First-principles data

Sc2Mg4Cu5Zn3 intermetallic (R-3m) was studied in r2SCAN meta-GGA, where its calculated band gap equals 0.00 eV.
Mg3SiS4Br2 (I41/amd) was studied in HSE06 hybrid DFT, where its calculated band gap equals 1.28 eV.
CsAg intermetallic (Fm-3m) was studied in HSE06 hybrid DFT, where its calculated band gap equals 1.35 eV.
(C3H3N3)2(I2) (P-1) was studied in r2SCAN+D4, where its calculated band gap equals 2.67 eV.
Within GGA-PBE, Cs5AuTe2 (cesium gold telluride) (P63/mmc) is found to have a calculated band gap of 1.94 eV.
Cs2HgSnPo4 (P4/nbm) was studied in HSE06 hybrid DFT, where its calculated band gap equals 0.79 eV.
Within r2SCAN meta-GGA, Fe5O8 (iron oxide) (R-3m) is found to have a calculated band gap of 0.00 eV.
Within HSE06 hybrid DFT, Ca2PbHfO6 (P21/c) is found to have a calculated band gap of 3.97 eV.
Within r2SCAN meta-GGA, CsGe2 (cesium germanide) (P63/mmc) is found to have a calculated band gap of 0.00 eV.
PbFCl-type yttrium sulfide fluoride was studied in HSE06 hybrid DFT, where its calculated band gap equals 2.24 eV.
LiHfZrN3 (R-3m) was studied in r2SCAN meta-GGA, where its calculated band gap equals 1.66 eV.
Rb4LiTlO4 (rubidium lithium thallium oxide) (I222) was studied in HSE06 hybrid DFT, where its calculated band gap equals 3.01 eV.
RbSrBr3 (Cmcm) was studied in HSE06 hybrid DFT, where its calculated band gap equals 5.66 eV.
Within HSE06 hybrid DFT, Tl2GeS3 (P-1) is found to have a calculated band gap of 2.19 eV. In experiments on Tl2GeS3 (P-1), the band gap is 2.3 eV.
Within HSE06 hybrid DFT, fluorite hafnia is found to have a calculated band gap of 5.42 eV. Measurements on HfO2 (monoclinic, P21/c) find a band gap of 6.0 eV (approximate).
MnAlF5 (manganese aluminum fluoride) (Cmcm) was studied in r2SCAN+U, where its calculated band gap equals 4.90 eV.
Pa2Rh6B (Fm-3m) was studied in r2SCAN meta-GGA, where its calculated band gap equals 0.00 eV.
Within r2SCANh, NaLi2AuO2 (Pnnm) is found to have a calculated band gap of 3.59 eV.
CsCoI4 (cesium cobalt iodide) (P-1) was studied in r2SCAN+U+rVV10, where its calculated band gap equals 1.13 eV.
LiLa4NiO8 (Cmmm) was studied in r2SCAN+U, where its calculated band gap equals 2.14 eV.
Within DD-r2SCANH with spin-orbit coupling, NaAcO2 (C2/c) is found to have a calculated band gap of 5.04 eV.
B7Se3 (C2/m) (start: r²SCAN) was studied in GW (G0W0 from r2SCAN), where its calculated band gap equals 2.55 eV.
Within HSE06 hybrid DFT, Rb2Zn3O4 (rubidium zinc oxide) (C2/c) is found to have a calculated band gap of 3.08 eV.
Within r2SCAN+rVV10, CsCuF4 (cesium copper fluoride) (I4/mcm) is found to have a calculated band gap of 2.05 eV.
SrFeNiAs2 (strontium iron nickel arsenide) (I-4m2) was studied in r2SCAN meta-GGA, where its calculated band gap equals 0.00 eV.
Sr4SbI5 (Cmmm) was studied in HSE06 hybrid DFT, where its calculated band gap equals 2.16 eV.
Within DD-r2SCANH with spin-orbit coupling, potassium thioantimonate (I-43m) is found to have a calculated band gap of 4.58 eV.
Within r2SCAN+D4, Ge2Sb2Te2Se3 (P-3m1) is found to have a calculated band gap of 0.25 eV. In the lab, Ge2Sb2Te2Se3 (alloy, R-3m) shows a band gap of 0.7 eV (film, FTIR reflectance and ellipsometry).
Within HSE06 hybrid DFT, AgAsTeO6 (Imma) is found to have a calculated band gap of 0.77 eV.
TlNiCl3 (thallium nickel chloride) (P63/mmc) was studied in GGA-PBE, where its calculated band gap equals 1.24 eV.
Within HSE06 hybrid DFT, HfOBr2 (P63/mmc) is found to have a calculated band gap of 3.48 eV.
Within HSE06 hybrid DFT, BaPbHgF6 (barium lead mercury fluoride) (P-6) is found to have a calculated band gap of 4.51 eV.